First-principles data

compound, symmetry, case, functional, average volume per atom [Å3/atom], experiment
BaCaBeSb2, #36, "biaxial ε∥ = +0.8%, (100) plane", PBEsol, 29, -
wurtzite indium phosphide, -, -0.75% uniaxial strain parallel to [1-100], PBEsol, 25, unstrained InP (F-43m): volume = 25.27 Å³/atom (diffraction)
LaYBi2, R-3m, -0.5% biaxial strain in the (10-10) plane, HSE06, 34, -
Mg2HfZrPt4, #123, -, PET-MAD-S 1.6 (machine-learned potential), 17, -
Sc2AuO2, #139, -, OFR2, 14, -
hexagonal close-packed ruthenium, -, -1.5% uniaxial strain parallel to [0001], GFN1-xTB (tight binding), 14, unstrained Ru (P63/mmc): volume = 13.55 Å³/atom (diffraction)
HfPtS2Se2, P-3m1, -, HSE06+D3(BJ), 21, -
Y3Au2Ga, #123, -, rev-vdW-DF2, 23, -
In3Ga3SSe5, #8, "biaxial ε∥ = +1%, (001) plane", SevenNet-0+D3(BJ) (machine-learned potential), 27, -
Sb2S2Te, C2/m, -, PET-OMAD-S+D3(BJ) (machine-learned potential), 25, -
Sb3Se2, #166, "biaxial ε∥ = -1.2%, (0001) plane", SevenNet-l3i5 (machine-learned potential), 28, -
NbV5N3, #8, -, PET-OMat-S (machine-learned potential), 11, -
TlVOBr3Cl, #1, -, rVV10, 25, -
FeNi2MgN, #123, -, MACE-MPA-0 (machine-learned potential), 11, -
In2AlP2As, #8, -, PBEsol, 24, -
RbLiBr2, #71, -, MACE-MPA-0 (machine-learned potential), 33, RbLiBr2 (Cmcm): volume = 31.56 Å³/atom (diffraction)
AgRhS2, #160, -, PBEsol, 18, -
In3Ga4P6As, #160, "biaxial ε∥ = -3%, (0001) plane", MACE-MPA-0+D3(BJ) (machine-learned potential), 22, -
HfMoSn2S8, #12, under 2 GPa pressure, vdW-DF3-opt2, 21, -
D022 WNi3, -, under 5 GPa pressure, HSE06, 11, -
potassium hexachlorotitanate (K2TiCl6), #164, -, r2SCAN+SOC, 26, K2TiCl6 (Fm-3m): volume = 26.08 Å³/atom (diffraction)
GaAlB2N4, #8, -, r2SCAN, 8, -
Ag2HgSnSSe3, Cm, -, r2SCAN, 27, -
Ti2GaSb3, #115, -, OFR2, 20, -